Computed values

ordered Ga0.5In0.5N [P4/mmm, no. 123] (constrained to the GaScN2 lattice) was studied in PBE (remark: doubtful), where its density of states within about 0.2 eV of the Fermi level equals 0.086 states/eV per atom. rock-salt InAs [Fm-3m] was studied in PBE, where its density equals 6.627 g/cm³, its mean distance to the nearest neighbour equals 2.875 Å, its lattice constant a equals 5.751 Å and its shortest distance from In to another atom equals 2.875 Å. Experimentally, InAs (F-43m) has a density of 5.66 g/cm³ (300 K). cesium mercury selenide (Cs2HgSe) [Fm-3m, no. 225] (constrained to the Cs2HgTe lattice) was studied in PBE+SOC, where its computed band gap equals 1.60 eV. Within PET-OMat-S (machine-learned potential), PdNi intermetallic [P4/nmm, no. 129] is found to have a bulk modulus of 179 GPa. Ge3Si3N8 [Pm] (+0.75% biaxial strain in the (001) plane) was studied in MACE-MPA-0 (machine-learned potential), where its energy relative to the unstrained cell equals 1.448 meV/atom and its mean in-plane stress, positive in tension equals 2.662 GPa. Ag [Fm-3m, no. 225] was studied in PBE, where its volume equals 17.8 Å³/atom. As measured, it has a volume of 16.87 Å³/atom (diffraction). Within PBE+D3(BJ), H2TaNbS6 [R3] is found to have a volume of 16.1 Å³/atom. Within PET-OMAD-S (machine-learned potential), lithium bismuth telluride (Li3BiTe4) [I-42m, no. 121] is found to have a volume of 31.6 Å³/atom. Within PBEsol, PdAu [R-3m] (+1% biaxial strain in the (0001) plane, other dimensions held) is found to have a mean distance to the nearest neighbour of 2.826 Å, a shortest distance from Au to its first shell of neighbours of 2.826 Å and a longest distance from Au to its first shell of neighbours of 2.861 Å. Within RPBE, 3C-CSi [F-43m, no. 216] (ε_[001] = -1.2%, uniaxial) is found to have a lowest optical phonon at the zone centre (negative if imaginary) of 771.3 cm⁻¹. Within vdW-DF-C09, CuGaSeTe [P4/mmm, no. 123] is found to have a density of states within about 0.2 eV of the Fermi level of 0.441 states/eV per atom and a mean Fermi velocity of 7.084 10⁵ m/s. Within rev-vdW-DF2, lead zinc selenide (PbZnSe2) [P-6m2, no. 187] is found to have a computed smallest direct gap of 0.223 eV. Within r²SCAN, ordered NiGe0.25Si0.75 [R3, no. 146] ((0001) plane strained biaxially by +1%, remaining dimensions unchanged) is found to have a density of states within about 0.2 eV of the Fermi level of 0.340 states/eV per atom. Within optB88-vdW, trigonal Se [P3221, no. 154] is found to have a volume of 26.9 Å³/atom. Measurements on it find a volume of 27.10 Å³/atom (diffraction). Within rev-vdW-DF2, Mo2SeTe3 [P3m1] (at 1 GPa) is found to have a change in volume of -2.368 %. Within PBEsol, ScGaN2 [P3m1] (at 5 GPa) is found to have a lattice constant a of 3.334 Å, a lattice constant c of 5.155 Å, a density of 4.776 g/cm³, a mean distance to the nearest neighbour of 1.966 Å and a mean distance from the Ga site to its 4 nearest neighbours of 1.976 Å. Pd6AlBi intermetallic [P4/mmm, no. 123] (ε_[001] = -1%, uniaxial) was studied in PBEsol (remark: doubtful), where its density of states within about 0.2 eV of the Fermi level equals 0.312 states/eV per atom. ordered Mg0.5Zn0.5Al2O4 [F-43m, no. 216] (-0.75% biaxial strain parallel to (111)) was studied in PBEsol, where its volume equals 9.4 Å³/atom. Within PBE, scandium yttrium oxide (ScYO3) [P63/mmc, no. 194] (P = 9 GPa) is found to have a lattice constant a of 3.550 Å, a lattice constant c of 12.35 Å, a density of 4.482 g/cm³ and a mean distance to the nearest neighbour of 2.150 Å. When ScYO3 (perovskite, Pnma) at ambient pressure is measured, the density is 4.931 g/cm³ (from unit-cell volume). Within PBEsol, hafnium niobium nitride (Hf3NbN4) [Cmmm, no. 65] is found to have a density of 12.69 g/cm³, a mean distance to the nearest neighbour of 2.225 Å, a lattice constant a of 6.334 Å, a lattice constant b of 8.950 Å, a lattice constant c of 3.159 Å and a mean distance from the Hf site to its 6 nearest neighbours of 2.230 Å. Within PBE, CuPt intermetallic [P4/mmm, no. 123] (+0.75% shear, axes [100] and [001]) is found to have a density of states within about 0.2 eV of the Fermi level of 0.916 states/eV per atom, an energy relative to the unstrained cell of 0.206 meV/atom and a shear stress of 0.640 GPa. Within PBE, FeO6RuSb2 [C2/m, no. 12] (P = 10 GPa) is found to have a density of states within about 0.2 eV of the Fermi level of 0.679 states/eV per atom and a spin polarisation near the Fermi level of -45.15 %. tetragonal BaO3Ti [P4mm, no. 99] was studied in PBEsol, where its volume equals 12.8 Å³/atom. As measured, it has a volume of 12.86 Å³/atom (diffraction). Within LDA, a sheet of BiInS3 is found to have an electron affinity of 6.20 eV. ordered W0.75Mo0.25S0.75Se1.25 [P3m1, no. 156] (ε_[11-20] = -2%, uniaxial) was studied in PBE+D3(BJ), where its lattice constant a equals 3.224 Å, its lattice constant c equals 25.14 Å, its density equals 8.457 g/cm³, its mean distance to the nearest neighbour equals 2.462 Å, its shortest distance from Se to its first shell of neighbours equals 2.516 Å and its longest distance from Se to its first shell of neighbours equals 2.540 Å. Within PET-OMAD-S (machine-learned potential), tetragonal perovskite O3PbTi (remark: doubtful: it relaxed to a cell whose proportions differ from the given one's by over 8%) is found to have a volume of 12.6 Å³/atom. In the lab, it shows a volume of 12.67 Å³/atom (158 K, diffraction). scandium aluminum nitride (Sc2AlN3) [I4/mmm, no. 139] (+3% strain along [110], no Poisson relaxation) was studied in SevenNet-0+D3(BJ) (machine-learned potential) (remark: without LO-TO splitting), where its highest zone-center phonon frequency equals 708 cm-1. MnFeCoNi [Pmm2] was studied in MACE-MPA-0 (machine-learned potential) (remark: not the ground state), where its bulk modulus equals 129 GPa. Within PBEsol, GeNa2O3 [Cmc21, no. 36] is found to have a volume of 14.0 Å³/atom. In the lab, it shows a volume of 13.83 Å³/atom (diffraction). Within CHGNet 0.3.0 (machine-learned potential), C3NTi4 [R-3m, no. 166] (-2% biaxial strain parallel to (0001)) is found to have an energy relative to the unstrained cell of 9.744 meV/atom and a mean in-plane stress, positive in tension of -8.167 GPa. titanium chloride (TiCl4) [P2/c, no. 13] was studied in SevenNet-0+D3(BJ) (machine-learned potential), where its volume equals 24.3 Å³/atom. In the lab, TiCl4 (P21/c) shows a volume of 29.62 Å³/atom (150 K, diffraction). Within MACE-MPA-0 (machine-learned potential), ordered Hf0.5Ti0.5VSi2 [R3m, no. 160] is found to have an elastic constant C11 of 174.1 GPa, an elastic constant C12 of 122.6 GPa, an elastic constant C13 of 100.0 GPa, an elastic constant C33 of 176.4 GPa and an elastic constant C44 of 49.87 GPa.